DFT results

1. monoclinic HfSnS$_2$Se$_2$ (space group Cm, No. 8), +2.4% biaxial strain in the (001) plane: DFT (PBEsol) a 13.12 angstrom, lattice constant b 7.659 angstrom, lattice parameter c 7.318 angstrom, density ρ 5.710 g/cm3, mean nearest-neighbour (NN) spacing 2.588 angstrom, distance from sulfur to the closest atom in its first coordination shell 2.485 angstrom
2. HgSiNP (space group P3m1): rSCAN theoretical band gap 0.34 eV
3. CsLaSb2O7 (space group P4/mmm): SevenNet-l3i5 (machine-learned potential) stiffness matrix element C44 21.11 GPa, isotropic Poisson ratio (VRH) 0.275, v$_L$ (polycrystal) 4.615 km s⁻¹, aggregate shear-wave velocity V$_S$ 2.572 km s⁻¹, Debye characteristic temperature from elastic data 335.7 K
4. orthorhombic YZnIn (space group Imma, No. 74), +3% uniaxial strain along [010]: DFT (PBE) a 5.543 angstrom, lattice constant b 6.141 angstrom, lattice parameter c 8.019 angstrom, density ρ 6.548 g/cm3, mean nearest-neighbour (NN) spacing 2.976 angstrom, distance from indium to the closest atom in its first coordination shell 2.880 angstrom
5. wurtzite aluminium antimonide, +0.75% biaxial strain in the (0001) plane: PBE+D3 hole eff. mass (directional harmonic avg.) 0.223 m_e [measured: unstrained AlSb (F-43m): hole mass = 0.4 m_e]
6. one-dimensional long-period superstructure PdCu$_3$ (space group P4/mmm, No. 123): PET-MAD-S 1.6 (machine-learned potential) volume 12.4 Å^3/atom [measured: PdCu3 (P4mm): volume = 12.61 Å³/atom (diffraction)]
7. monoclinic Hf$_8$C$_3$N$_3$ (space group Cm, No. 8), Cm order with 50% unlike pairs: r2SCAN meta-GGA volume 13.6 Å^3/atom
8. NbSi2CGe2 (space group Imm2): DFT (PBEsol) ΔE$_f$ 0.25 eV atom⁻¹
9. GaAlO3 (space group R-3), +1.6% biaxial strain in the (0001) plane, other dimensions held: PBEsol+D3 energy relative to the unstrained structure 8.277 meV per atom, average in-plane stress (tensile positive) 8.716 GPa
10. chalcopyrite CdSnAs2 (space group I-42d): SevenNet-l3i5 (machine-learned potential) volume 29.5 Å^3/atom
11. hexagonal ordered In$_{0.5}$Ga$_{0.5}$N (space group P6$_3$mc, No. 186), at 6 GPa: SevenNet-0 (machine-learned potential) volume 12.6 Å^3/atom
12. monoclinic ZnTiWO$_6$ (space group Cm, No. 8), +1% uniaxial strain along [100]: DFT (PBE) theoretical E$_g$ (direct) 2.697 eV
13. HfTaMoC3 (space group P-3m1), P-3m1 order with 0% unlike pairs: MACE-MPA-0 (machine-learned potential) relative energy vs. P3m1 ordering 37.50 meV per atom
14. hexagonal YH$_2$Cl (space group P6/mmm, No. 191): DFT (PBE) volume 16.9 Å^3/atom
15. tetragonal ordered InP$_{0.2}$As$_{0.8}$ (space group I$\bar{4}$m2, No. 119): GFN1-xTB (tight binding) volume 27.8 Å^3/atom
16. trigonal zirconium(IV) selenide (space group P$\bar{3}$m1, No. 164): vdW-DF2 volume 28.8 Å^3/atom